Compound  Space group  System  Theory  Result  observed
Ce2Au2SiGe  P3m1  1 + 1 superlattice  TM  net spin moment 0.34 μB/atom  -
TaNb3Co2Ni2  I4mm  1 + 1 superlattice  DFT (r2SCAN)  atomic volume 14.2 Å³/atom  -
SrAlBi2  P4/mmm  -  DFT (PBEsol)  ΔEf -0.33 eV atom⁻¹  -
Pu2Ir3Rh3B4  P6/mmm  1 + 1 superlattice  PET-OMat-S (machine-learned potential)  atomic volume 13.4 Å³/atom  -
CsKAu2Cl8  P-1  2 + 2 superlattice  hybrid DFT (HSE06)  theoretical band-gap energy 3.28 eV  -
PtAu3  R-3m  -  DFT (r2SCAN)  ΔEf 0.01 eV atom⁻¹  -
CeIrSi  I41md  -  PET-OMat-S (machine-learned potential)  atomic volume 20.6 Å³/atom  CeIrSi (P213): volume 20.75 Å³/atom (diffraction)
ordered ZrNbAl0.5Ga0.5  P4mm  1 + 1 superlattice  DFT (PBEsol)  atomic volume 18.7 Å³/atom  -